DFT results

hexagonal-diamond Ge; MACE-MPA-0 (machine-learned potential); V/N 23.6 Å3/atom [observed: Ge (Fd-3m): volume = 22.64 Å³/atom (298 K, diffraction)]
BaAl2TiO6 in I-42m; GGA-PBEsol; directionally averaged hole effective mass (harmonic mean) 1.106 m_0
Hf1 O8 Sr1 Ta2 in No. 8, +1.5% biaxial strain in the (001) plane, other dimensions held; GGA-PBE; me* 1.24 m_0
Ag1 Cu6 In5 in No. 156; MACE-MPA-0 (machine-learned potential); c44 3.23 GPa; ν (Hill average) 0.460; vL (polycrystal) 2.932 km/s; vt (polycrystal) 0.798 km/s; θD^el 102.5 K
Mo1 Pt1 in No. 187, -3% biaxial strain in the (0001) plane, other dimensions held; GGA-PBEsol (remark: doubtful: differences from other cells or methods may come from unequal k-meshes, smearings or other settings; without LO-TO splitting); highest-frequency Γ mode without LO–TO splitting 240 1/cm
MgCdSSe in Pmm2, -2% biaxial strain in the (001) plane; GGA-PBE; calculated direct band gap 1.679 eV
Fe1 O6 Pb2 Ta1 in No. 12; r²SCAN (remark: doubtful); me* 1.00 m_0
Mo1 O9 W2 in No. 65; GGA-PBE; a-axis length 7.460 Å; length of lattice vector b 12.89 Å; cell length c 3.829 Å; crystal density 5.480 g/cc; mean nearest-neighbour (NN) spacing 1.915 Å
Al1 K1 Te2 in No. 140, -2% biaxial strain in the (001) plane; MACE-MPA-0 (machine-learned potential); V/N 32.6 Å3/atom
ordered Ta0.5Nb0.5C in No. 156; RPBE; density of states N(E) averaged over approximately EF ± 0.4 eV 0.323 states/eV per atom
Ag1 Br6 Cr1 K2 in No. 225; PET-OMat-S (machine-learned potential); isotropic shear modulus μ (Hill approximation) 8.84 GPa; E_Hill 23.71 GPa; c11 39.79 GPa; c12 17.38 GPa; c44 7.54 GPa; ν (Hill average) 0.341
wurtzite CdTe in No. 186; GGA-PBEsol; lowest optical-branch frequency at the BZ center (negative for an imaginary mode) 27.00 1/cm
layered hexagonal AlN in P63/mmc, -1.2% uniaxial strain along [0001]; GGA-PBE (remark: without LO-TO splitting); highest-frequency Γ mode without LO–TO splitting 673 1/cm [observed: AlN (F-43m): highest zone-centre phonon = 646 cm⁻¹ (film, infrared spectroscopic ellipsometry)]
β-HCrO2 in No. 31; LDA (remark: not the ground state); ΔEf -1.88 eV/atom [observed: Cr2O3(H2O) (phase not stated): formation enthalpy = -358 kcal/mol (298 K)]
ScAlO3 in R32, +2% uniaxial strain along [0001]; PET-OMAD-S+D3(BJ) (machine-learned potential); V/N 10.0 Å3/atom [observed: unstrained ScAlO3 (Pnma): volume = 9.30 Å³/atom (283 K, diffraction)]
γ-TiAl in P4/mmm, at 6 GPa; GGA-PBE; density of states N(E) averaged over approximately EF ± 0.2 eV 0.877 states/eV per atom; average band velocity magnitude at EF 3.756 10⁵ m/s
ordered AlP0.5Sb0.5 in No. 160, -1.6% biaxial strain in the (0001) plane; GGA-PBEsol; a-axis length 4.041 Å; cell length c 20.42 Å; crystal density 3.566 g/cc; mean nearest-neighbour (NN) spacing 2.437 Å; shortest bond length from P to its first coordination sphere 2.369 Å; longest P–neighbour distance in the first coordination sphere 2.435 Å
ordered AlTe0.5Se0.5, freestanding sheet, +2% biaxial strain in its plane; GGA-PBEsol (remark: doubtful); ionization potential 5.50 eV
tridymite-type AlPO4 in No. 186; PBE+D4; calculated direct band gap 5.598 eV
MoP in P63/mmc; LDA; crystal density 7.521 g/cc; mean nearest-neighbour (NN) spacing 2.434 Å; a-axis length 3.186 Å; cell length c 6.377 Å; mean P-site bond distance (CN = 6) 2.434 Å [observed: MoP (P-6m2): density = 7.2 g/cm³ (X-ray)]
Pb3 S2 Se2 Sn1 in No. 47; GGA-PBE; longest Pb–neighbour distance in the first coordination sphere 3.082 Å
Se1 Te6 Zn7 in No. 166; LDA; V/N 21.7 Å3/atom
CdScS2Cl in P2/m; LDA; calculated band gap 0.77 eV
Mg1 O6 Zn5 in No. 156, +2% biaxial strain in the (0001) plane; GGA-PBEsol (remark: doubtful: the differences between the cells may be largely numerical noise or rounding); directionally averaged hole effective mass (harmonic mean) 0.565 m_0